Mg4IrPtSi2 (P-6m2), (11-20) surface, 10.5 Å film
functional: DFT-r2SCAN
density of states within about 0.2 eV of the Fermi level: 0.265 states/eV per atom

Ge8S3Se4Te (Cm), Br substituting for Se (site 2 of 4), 1 in 12
functional: DFT-HSE06
calculated widest gap near the Fermi level: 0.308 eV
calculated gap between filled and empty levels: 0.000 eV

Sr₂Sb₂O₂S₃ (C2/m), neutral V_{O} defect, 27-atom host supercell
functional: DSH
calculated widest gap near the Fermi level: 1.632 eV
calculated gap between filled and empty levels: 1.632 eV
observed: undoped Sr2Sb2O2S3 (P21/c): band gap = 2.44 eV (powder, diffuse reflectance)

platinum copper germanide Pt₄Cu₅Ge (P-1), (100) surface, 8.5 Å thick film
functional: N12
remark: doubtful: it includes the strain energy of another functional's geometry
surface energy: 1.77 J/m2

Cu8In (I4/mmm)
functional: PET-OMat-S (machine-learned potential)
shear modulus (Hill average): 39.61 GPa
Young's modulus (Hill average): 107.6 GPa
elastic constant C11: 191.5 GPa
elastic constant C12: 75.65 GPa
elastic constant C13: 111.2 GPa
elastic constant C33: 156.9 GPa

titanium molybdenum silicide TiMoSi (Pnma)
functional: DFT-PBEsol
density of states within about 0.4 eV of the Fermi level: 0.527 states/eV per atom
shear modulus (Hill average): 105.5 GPa
Young's modulus (Hill average): 268.7 GPa
Poisson's ratio (Hill average): 0.273
longitudinal speed of sound in a polycrystal: 7.270 km/s
transverse speed of sound in a polycrystal: 4.060 km/s

VPt2S3Se3 (Cm), sheet, 2 layers
functional: rev-vdW-DF2
remark: doubtful: the smearing may have much effect on the result
net magnetic moment: 0.11 μB/atom

V-Pd compound V₂Pd₃ (I4/mmm)
functional: MEAM (force field)
remark: without LO-TO splitting
highest zone-center phonon frequency: 266 cm-1

Ga₂Al₅P₄Sb₃ (R3m), Sn_{Al} defect (site 1 of 5), doped with 5% tin
functional: DFT-r2SCAN
lattice constant a: 4.096 Å
lattice constant c: 70.02 Å
change in volume per atom: 0.880 %

calcium zinc oxide CaZnO₂ (P3₁21), (10-10) surface, 15.7 Å thick film
functional: r2SCAN+D3(BJ)
ionization energy: 4.74 eV

SnGeSb4Te8 (Pm)
functional: rVV10
remark: without LO-TO splitting
highest zone-center phonon frequency: 161 cm-1

molybdenum diarsenide (MoAs₂) (C2/m), (110) surface, 6.1 Å thick film
functional: r2SCAN+SOC
work function: 4.80 eV

corundum-type In2O3 (R-3c), As substituting for In, 1 in 12
functional: HSE12
calculated widest gap near the Fermi level: 1.889 eV
calculated gap between filled and empty levels: 1.889 eV
observed: undoped In2O3 (corundum type, R-3c): band gap = 3.0 eV (approximate)

strontium telluride SrTe₃ (P-42₁m)
functional: AM05
formation energy: -0.85 eV/atom

Al₇BSb₈ (Imm2)
functional: DFT-HSE06
calculated band gap: 0.80 eV

Sr2Pt4Si3 (C2), neutral Pt-on-Si antisite (4-fold site), 36-atom cell
functional: DFT-HSE06
remark: doubtful: the cells may differ in a second way, such as a distortion that only some of them made, so their differences needn't come from the stated change
density of states within about 0.4 eV of the Fermi level: 0.362 states/eV per atom